DFT results

- NaAsS2 in C2/c: PBEsol S-wave velocity of the polycrystalline material 2.228 km/s, θD from the mean sound velocity 264.0 K
- WCo2 in Fd-3m: r2SCAN E_form 0.08 eV atom⁻¹
- La2AgIn3 in P3m1, at 1.5 GPa: r2SCAN average DOS within approximately ±0.2 eV of the Fermi level 0.158 states/eV per atom
- Li2MgSnSe3S in P1: r2SCAN mean atomic volume 24.9 Å^3/atom
- Au3Ag2 in C2/m, at 4 GPa: HSE06 calculated electronic band gap 0.00 eV
- MgCu4S3Te2 in R3m: HSE06 E_form -0.17 eV atom⁻¹
- LiCu2VS3Se in Cm: r2SCAN+SOC (remark: doubtful) hole eff. mass (directional harmonic avg.) 0.814 m₀
- V2Pd in P4/nmm: LDA E_form -0.19 eV atom⁻¹
- SrCa in R-3m, on the lattice of BaCa: r2SCAN mean nearest-neighbor separation 4.186 Å, Sr-site bond length averaged over the 12 nearest neighbours 4.214 Å
- RbHBrI in Pm: DD-RSH-CAM calculated electronic band gap 6.62 eV
- Nb4Mo3Ir in Pmmm: MACE-MPA-0 (machine-learned potential) (remark: without LO-TO splitting) highest Γ-point phonon frequency 237 cm⁻¹
- TiIrPtAu in Pmmm, on the lattice of TiIrPtNi: PET-OMat-S (machine-learned potential) (remark: without LO-TO splitting) highest Γ-point phonon frequency 263 cm⁻¹
- InGa5BAs7 in R3m: HSE06 mean atomic volume 22.4 Å^3/atom
- IrGe in Pnma: HSE06 calculated electronic band gap 0.00 eV; vs lab value: band gap = 0 eV (a metal, no gap)
- LiNbO3-type magnesium titanate in R3c: evGW@r2SCAN calculated electronic band gap 6.68 eV; vs lab value: MgTiO3 (geikielite, R-3): band gap = 3.7 eV
- AuGaSeS in C2: r2SCAN+D3(BJ) ε(0) 9.5
- ordered Ga0.625In0.375N in P3m1: PBEsol (remark: without LO-TO splitting) highest Γ-point phonon frequency 706 cm⁻¹
- Ca2LaTaO6 in R-3: M11 calculated electronic band gap 10.58 eV
- La2W4SiGe3C2 in I4mm, +0.8% uniaxial strain along [110]: r2SCAN (remark: without LO-TO splitting) highest Γ-point phonon frequency 733 cm⁻¹
- TaNb3Pt in Cm: PBEsol calculated electronic band gap 0.00 eV
- Mo2ZnC in P-6m2: PBEsol K0 218 GPa
- La4N2O3 in C2/m: DSH+SOC calculated direct gap Eg,dir 3.354 eV
- SrTl2Sb2 in R-3m: r2SCAN mean atomic volume 36.0 Å^3/atom
- RbSbF6 in R-3: r2SCAN calculated direct gap Eg,dir 6.636 eV
- Gd3Sc3TeO12 in R3: HISS hole eff. mass (directional harmonic avg.) 1.934 m₀, max. atomic spin moment ms 6.908 μB, formation energy referenced to the R-3 phases of Gd6TeO12 and Sc6TeO12 27.76 meV per atom
- Hf2NbTiN4 in Pmm2: PBEsol (remark: without LO-TO splitting) highest Γ-point phonon frequency 602 cm⁻¹
- In2AlGaSbAs3 in Cm: r2SCAN hole eff. mass (directional harmonic avg.) 0.101 m₀
- TiZrSeTe3 in P3m1, on the lattice of TiMoSeTe3: rVV10 average DOS within approximately ±0.2 eV of the Fermi level 0.611 states/eV per atom
- InGaAl2N4 in R-3m, at 10 GPa: PBEsol calculated direct gap Eg,dir 2.735 eV
- Ca5Mg in P4/mmm: PET-OMat-S (machine-learned potential) E_form -0.02 eV atom⁻¹
- Mg2CdZn2S5 in I-4m2, -1.5% biaxial strain in the (001) plane: r2SCAN (remark: without LO-TO splitting) highest Γ-point phonon frequency 427 cm⁻¹
- SrCuO2 in P4/mmm, on the lattice of CaCuO2: r2SCAN+D3(BJ) average DOS within approximately ±0.2 eV of the Fermi level 0.168 states/eV per atom, average Fermi velocity 6.959 10⁵ m/s, max. atomic spin moment ms 0.000 μB